Calculated properties

Calculations on NiCoCu$_{2}$ [P2/m] with WC yield a net magnetic moment μ of 0.50 μB per atom.

Calculations on Sr2IrCoO6 [I4/m] with revTPSS yield a N(E) within ~0.2 eV of E$_{F}$ of 0.385 states/eV per atom, a spin polarization near the Fermi level of -75.18 % and a maximum site-projected spin moment of 2.793 μ_B.

With PBE+D3(BJ), we obtain for SnVTe$_{4}$ [P$\bar{3}$m1] a volume of 27.4 Å^3/atom.

With PBE, we obtain for TiSnS4 [Imma] (-1.5% biaxial strain in the (001) plane) a unit cell dimension a of 6.876 angstrom, a unit-cell edge length b of 7.324 angstrom, a c-axis lattice parameter of 10.52 angstrom, a density of 3.696 g/cm^3, an average nearest-neighbor distance ⟨d$_{NN}$⟩ of 2.476 angstrom and a shortest Sn–X distance (X in the first shell) of 2.556 angstrom.

With PBEsol, we obtain for ordered MgS$_{0.875}$Se$_{0.125}$ [P3m1] a calculated band-gap energy of 2.68 eV.

With PBE+U, we obtain for Ni$_{2}$Tl$_{2}$O$_{3}$F$_{2}$ [C2/m] a volume of 14.7 Å^3/atom.

With PBE, we obtain for PdSe [P42/m] (-2% uniaxial strain along [100]) a N(E) within ~0.4 eV of E$_{F}$ of 0.220 states/eV per atom.

With PBEsol, we obtain for RuMgO$_{3}$ [R$\bar{3}$] (keeping the MgFeO$_{3}$ lattice) a net magnetic moment μ of 0.08 μB per atom.

With WC, we obtain for L10 NiFe [P4/mmm] (-1.5% biaxial strain in the (100) plane) a N(E) within ~0.2 eV of E$_{F}$ of 0.650 states/eV per atom, a ⟨v$_{F}$⟩ of 4.471 10⁵ m/s, a spin polarization near the Fermi level of -20.45 % and a maximum site-projected spin moment of 2.481 μ_B. As measured, unstrained NiFe (alloy, Fm-3m) has an ordered moment of 2.6 μB (for Fe, neutron diffuse scattering).

Calculations on ordered Sn$_{0.25}$Si$_{0.25}$Ge$_{0.5}$ [R3m] (+1.6% (0001) biaxial strain) with PBE yield a unit cell dimension a of 4.239 angstrom, a c-axis lattice parameter of 20.40 angstrom, a density of 4.582 g/cm^3, an average nearest-neighbor distance ⟨d$_{NN}$⟩ of 2.505 angstrom, a shortest Si–X distance (X in the first shell) of 2.417 angstrom and a longest center-to-vertex distance in the Si coordination polyhedron of 2.551 angstrom.

Calculations on AgZn [R-3m] with MACE-MPA-0 (machine-learned potential) yield a G$_{H}$ of 24.33 GPa, a Hill Young's modulus E$_{H}$ of 66.09 GPa, a VRH Poisson's ratio of 0.358, an aggregate compressional wave velocity V$_{P}$ of 3.545 km s⁻¹, a transverse elastic wave velocity in the polycrystal of 1.667 km s⁻¹ and a Θ$_{D}$ (elastic) of 219.8 K. Experiment gives AgZn (Pm-3m) a Debye temperature of 217 K (from the low-temperature heat capacity, on a polycrystal).

With PBE, we obtain for Al$_{9}$MnMg$_{3}$Si$_{5}$ [P$\bar{6}$2m] a maximum site-projected spin moment of 0.000 μ_B.

With PBEsol, we obtain for WZrLi$_{2}$O$_{6}$ [R3] (-0.5% (0001) biaxial strain) (remark: doubtful: the result may have an error that comes from the set-up or the analysis) an electron band mass of 1.25 m0.

With PBEsol, we obtain for AlYO$_{3}$ [R$\bar{3}$c] (+0.75% (0001) biaxial strain) a lowest ω$_{opt}$(Γ) (< 0 if imaginary) of 38.30 1/cm.

With EAM (force field), we obtain for Fe8Co7Pd [P4/mmm] a G$_{H}$ of 63.74 GPa, a Hill Young's modulus E$_{H}$ of 171.4 GPa, a c$_{11}$ of 223.2 GPa, a c$_{12}$ of 168.9 GPa, a c$_{13}$ of 168.7 GPa and a c$_{33}$ of 200.5 GPa.

With PBE, we obtain for Ni$_{8}$Co$_{8}$Ti$_{6}$Si$_{7}$ [Fm$\bar{3}$m] a unit cell dimension a of 11.13 angstrom.

With rev-vdW-DF2, we obtain for Sn$_{2}$OF$_{2}$ [C2/m] a formation energy per atom of -2.01 eV atom⁻¹.

Calculations on galena (PbS) [Fm-3m] with AM05 yield a hole effective mass (harmonic mean over directions) of 0.126 m0. When PbS (Fm-3m) is measured, the hole mass is 0.1 m_e (halite, density-of-states).

Calculations on Hf$_{2}$ZnMnO$_{6}$ [R3] with PET-OMat-S (machine-learned potential) (remark: without LO-TO splitting) yield a highest phonon wavenumber at q = 0 (without LO–TO splitting) of 642 1/cm.

Calculations on W$_{2}$ZnCdO$_{8}$ [P2] (uniaxial [001] strain of +0.8%) with CHGNet 0.3.0 (machine-learned potential) yield a volume of 12.5 Å^3/atom.

Calculations on SnPb$_{4}$S$_{5}$ [Immm] (applied [100]–[001] shear of +6.75%) with mBJ yield a calculated band-gap energy of 0.72 eV. In experiments on unstrained Pb0.8Sn0.2S (alloy, Pnma), the band gap is 1.22 eV (295 K, diffuse reflectance).

With PBEsol, we obtain for NiFeO$_{2}$ [C2/m] a formation energy per atom of -0.79 eV atom⁻¹.

Calculations on ordered In$_{0.5}$Ga$_{0.5}$P [P3m1] with PET-OMAD-S (machine-learned potential) yield a c$_{44}$ of 29.53 GPa.

With PBEsol, we obtain for TaVO5 [P2/m] (at 20 GPa) a hole effective mass (harmonic mean over directions) of 1.786 m0.